We ran SevenNet-0 (machine-learned potential) on Co3IrSi8 [Cmmm] (remark: without LO-TO splitting) and found that its highest-frequency Γ mode without LO–TO splitting is 380 1/cm.

When silver sulfide [Cmcm] ((001) in-plane biaxial strain of -0.5%) is calculated with DFT-PBEsol (remark: without LO-TO splitting), the highest-frequency Γ mode without LO–TO splitting is 294 1/cm.

When CdHg2Te5Zn2 [Imm2] (uniaxial [100] strain of +2.25%, laterally clamped) is calculated with Stillinger-Weber (force field) (remark: without LO-TO splitting), the highest-frequency Γ mode without LO–TO splitting is 262 1/cm.

When GaIn3Se2Te2 [P3m1] (-1.5% strain applied along the [1-100] axis) is calculated with r²SCAN+rVV10 (remark: without LO-TO splitting), the highest-frequency Γ mode without LO–TO splitting is 253 1/cm.

When a sheet of HfZrS4 (+2.4% uniaxial strain along a shortest lattice vector, other dimensions held) is calculated with MACE-MPA-0 (machine-learned potential) (remark: without LO-TO splitting), the highest-frequency Γ mode without LO–TO splitting is 308 1/cm.

When GeN4Sn2 [P21/m] (+5.4% shear, axes [100] and [010]) is calculated with MACE-MPA-0 (machine-learned potential) (remark: without LO-TO splitting), the highest-frequency Γ mode without LO–TO splitting is 745 1/cm.

We ran rev-vdW-DF2 on SnZnO2 [P4mm] (remark: without LO-TO splitting) and found that its highest-frequency Γ mode without LO–TO splitting is 520 1/cm.

When SnSi2Ge3 [I-4m2] (+1% biaxial strain in the (001) plane) is calculated with PET-OMat-S (machine-learned potential) (remark: without LO-TO splitting), the highest-frequency Γ mode without LO–TO splitting is 364 1/cm.

We ran DFT-PBEsol on GaAlAsSb [R3m] (+0.8% biaxial strain in the (0001) plane) (remark: without LO-TO splitting) and found that its highest-frequency Γ mode without LO–TO splitting is 348 1/cm.

When CdI2-type hafnium diselenide ((0001) in-plane biaxial strain of +1%, no out-of-plane cell relaxation) is calculated with PBE+D3(BJ) (remark: without LO-TO splitting), the highest-frequency Γ mode without LO–TO splitting is 215 1/cm.

When As2Ga5P3 [R3m] is calculated with GFN1-xTB (tight binding) (remark: without LO-TO splitting), the highest-frequency Γ mode without LO–TO splitting is 335 1/cm.

We ran PET-OMat-S (machine-learned potential) on MgCdCu2O4 [R3m] (remark: without LO-TO splitting) and found that its highest-frequency Γ mode without LO–TO splitting is 521 1/cm.

When NiAs-type nickel bismuthide [P63/mmc] (+2% strain applied along the [0001] axis) is calculated with DFT (LDA) (remark: without LO-TO splitting), the highest-frequency Γ mode without LO–TO splitting is 209 1/cm.

When a sheet of GeSe (-2% biaxial strain in its plane) is calculated with DFT-PBE (remark: without LO-TO splitting), the highest-frequency Γ mode without LO–TO splitting is 223 1/cm.

When Hg2PbSTe2 [P3m1] is calculated with DFT-PBEsol (remark: without LO-TO splitting), the highest-frequency Γ mode without LO–TO splitting is 165 1/cm.

We ran PET-MAD-S 1.6 (machine-learned potential) on HfSi4TiV2 [Pmmm] (remark: without LO-TO splitting) and found that its highest-frequency Γ mode without LO–TO splitting is 376 1/cm.

We ran PET-MAD-S 1.6 (machine-learned potential) on N2ScY [P4/mmm] (+1.6% strain applied along the [110] axis) (remark: without LO-TO splitting) and found that its highest-frequency Γ mode without LO–TO splitting is 518 1/cm.

When Al3AsPSb [P3m1] is calculated with DFT-PBE (remark: without LO-TO splitting), the highest-frequency Γ mode without LO–TO splitting is 407 1/cm.

When AlAuY [F-43m] is calculated with DFT-PBE (remark: without LO-TO splitting), the highest-frequency Γ mode without LO–TO splitting is 202 1/cm.

When AlPt3 [Pm-3m] (using the FePt3 cell parameters) is calculated with optB88-vdW (remark: without LO-TO splitting), the highest-frequency Γ mode without LO–TO splitting is 213 1/cm.

When a two-dimensional crystal of S4SnZr (uniaxially strained in-plane by +3%, normal to a shortest lattice vector) is calculated with DFT-PBEsol (remark: without LO-TO splitting), the highest-frequency Γ mode without LO–TO splitting is 340 1/cm.

We ran r²SCAN+D3(BJ) on bismuth tellurobromide [P63mc] (remark: without LO-TO splitting) and found that its highest-frequency Γ mode without LO–TO splitting is 168 1/cm. Experiment gives BiTeBr (ambient-pressure layered phase, BiTeI type, P3m1) a highest zone-centre phonon of 152 cm⁻¹ (single crystal, 300 K, Raman spectroscopy).

When Cd2MgSe2Te [P3m1] is calculated with DFT-PBE (remark: without LO-TO splitting), the highest-frequency Γ mode without LO–TO splitting is 289 1/cm.

When hcp lithium (-1% strain applied along the [11-20] axis) is calculated with optB88-vdW (remark: without LO-TO splitting), the highest-frequency Γ mode without LO–TO splitting is 319 1/cm.

We ran PET-MAD-S 1.6 (machine-learned potential) on HfWNbN3 [Imm2] (remark: without LO-TO splitting) and found that its highest-frequency Γ mode without LO–TO splitting is 619 1/cm.

When Fe2PtPd [P4/mmm] is calculated with MACE-MPA-0 (machine-learned potential) (remark: without LO-TO splitting), the highest-frequency Γ mode without LO–TO splitting is 231 1/cm.

We ran PET-OMAD-S (machine-learned potential) on Pb2SeTe [P4/mmm] (+0.75% strain applied along the [110] axis) (remark: without LO-TO splitting) and found that its highest-frequency Γ mode without LO–TO splitting is 83 1/cm.

We ran DFT-PBEsol on cubic CsPbBr3 [Pm-3m] (-1.5% biaxial strain in the (111) plane) (remark: without LO-TO splitting) and found that its highest-frequency Γ mode without LO–TO splitting is 109 1/cm.

We ran DFT-PBE on Al2As2GaSb [I-4m2] (P = 4 GPa) (remark: without LO-TO splitting) and found that its highest-frequency Γ mode without LO–TO splitting is 378 1/cm.

When AlB2-type vanadium diboride ((0001) in-plane biaxial strain of -1%) is calculated with BLYP (remark: without LO-TO splitting), the highest-frequency Γ mode without LO–TO splitting is 910 1/cm.

We ran PET-OMat-S (machine-learned potential) on rock salt hafnium nitride [Fm-3m] ((001) in-plane biaxial strain of -1.6%) (remark: without LO-TO splitting) and found that its highest-frequency Γ mode without LO–TO splitting is 518 1/cm.

We ran DFT-PBEsol on titanium dioxide-II [Pbcn] (+0.5% strain applied along the [001] axis) (remark: without LO-TO splitting) and found that its highest-frequency Γ mode without LO–TO splitting is 805 1/cm. In the lab, unstrained TiO2 (rutile, P42/mnm) shows a highest zone-centre phonon of 826 cm⁻¹ (Raman).